Calculated properties

We ran rev-vdW-DF2 on ordered RuGe0.75Si0.25 (R3, No. 146) (remark: doubtful: the gap is so narrow that the bands may be crossed or inverted) and found that its calculated smallest direct gap is 0.247 eV.

We ran MACE-MPA-0 (machine-learned potential) on K3PtO2 (P42/mnm) and found that its volume is 22.9 Å³ per atom.

When ordered Ge0.2Si0.8C (R3m, No. 160) is calculated with LDA, the volume is 11.2 Å³ per atom.

When AuCuIn2O4 (C2/m) (-2.4% uniaxial strain along [100], other dimensions held) is calculated with PBEsol, the electron effective mass is 0.63 electron masses.

We ran LDA on VMoO5 (P4/n, No. 85) (+2.4% biaxial strain in the (001) plane) and found that its density of states within about 0.4 eV of the Fermi level is 0.358 states/eV per atom and its largest spin moment on one atom is 0.002 μB. When unstrained VMoO5 (P4/n) is measured, the ordered moment is 0.41 μB (for V, 2 K, neutron powder diffraction).

When Al3RhN (Pm-3m) (on the lattice of Fe3RhN) is calculated with PBE, the Poisson's ratio (Hill average) is 0.372, the longitudinal speed of sound in a polycrystal is 7.323 km/s, the transverse speed of sound in a polycrystal is 3.309 km/s and the elastic Debye temperature is 493.3 K.

We ran HSE06 on WVS3Se (P3m1, No. 156) (on the lattice of WMoS3Se) and found that its magnetic moment is 0.17 μB per atom.

When GaAl2Sb3 (P3m1, No. 156) (+1.2% uniaxial strain along [0001]) is calculated with PBE, the lowest optical phonon at the zone centre (negative if imaginary) is 44.10 cm⁻¹.